* SrGaAlSe4 in P4/nbm: MACE-MPA-0 (machine-learned potential) K0 31 GPa
* Bi2 Pb1 Sr1 in #123: PBEsol K0 44 GPa
* BaLi2GeSSe3 in P1: SevenNet-l3i5+D3(BJ) (machine-learned potential) K0 38 GPa
* C6H8I4Hg2N2 in #2: HSE06+D3(BJ) K0 10 GPa
* Al2 C2 Ta1 Ti3 in #25: PET-OMat-S (machine-learned potential) K0 128 GPa
* Cd1 Hg3 Te8 Zn4 in #156: PBEsol K0 45 GPa
* Ba1 H6 Mg1 Sr1 in #156: r2SCAN K0 43 GPa
* Mg5 S2 Te4 Zn1 in #156: SOGGA K0 44 GPa
* Ba2MgP2 in Cmc21: PET-MAD-S 1.6 (machine-learned potential) K0 39 GPa
* Li3SbSSe3 in R3m: SevenNet-0 (machine-learned potential) K0 6 GPa
* Ca2 In1 Ir4 Si3 in #115: PBEsol K0 156 GPa
* Al1 Bi2 Cl1 S4 in #12: PBEsol K0 26 GPa
* ordered Sc0.8Ga0.2N in #119: PBEsol K0 153 GPa
* HfN in P63/mmc, started as NiAs type: MACE-MPA-0 (machine-learned potential) K0 258 GPa; vs experiment: HfN (Fm-3m): bulk modulus 260 GPa
* Hg4 Mg1 S2 Se4 Zn1 in #8: PET-OMat-S (machine-learned potential) K0 47 GPa
* B1 neptunium monotelluride: PBEsol K0 66 GPa; vs experiment: bulk modulus 62 GPa
* BaCdBiF in P4/nmm: vdW-DF-C09 K0 44 GPa
* TeO3 (tellurium trioxide) in #167: PBEsol K0 99 GPa
* Pd6 Ta7 in #166: MACE-MPA-0 (machine-learned potential) K0 231 GPa
* L12 Ni3Ge in #221: r2SCAN K0 215 GPa
* AgAuCu3In in P-3m1, P-3m1 order with 100% unlike pairs: PET-OMat-S (machine-learned potential) K0 111 GPa
* Ti1 W4 in #87: PBEsol K0 273 GPa
* Ta3Cr4 in I4/mmm, on the lattice of Ta3Nb4: r2SCAN (remark: doubtful) K0 16 GPa
* Ga2 S7 Si2 in #12: r2SCAN K0 55 GPa